DFT results

[GGA-PBEsol] NaAg2AlCl6 (R3), +1.6% biaxial strain in the (10-10) plane: volume = 22.1 Å³/atom
[r²SCAN] B2 PuSb: volume = 27.3 Å³/atom; vs expt.: PuSb (Fm-3m): volume 30.15 Å³/atom (diffraction)
[GGA-PBEsol] CrSn2 (P6222): volume = 19.6 Å³/atom; vs expt.: CrSn2 (Fddd): volume 19.68 Å³/atom (diffraction)
[PET-MAD-S 1.6+D3(BJ) (machine-learned potential)] Cd4BeS5 (I-4m2): volume = 22.4 Å³/atom
[MS-B86bl] MgCdSTe (Amm2): volume = 24.5 Å³/atom
[r²SCAN] InAu2Sb (P4/mmm): volume = 23.0 Å³/atom
[r²SCAN] Ca3V2O7 (I4/mmm): volume = 11.5 Å³/atom
[MACE-MPA-0 (machine-learned potential)] Ag6PNbS8 (P-4m2): volume = 31.5 Å³/atom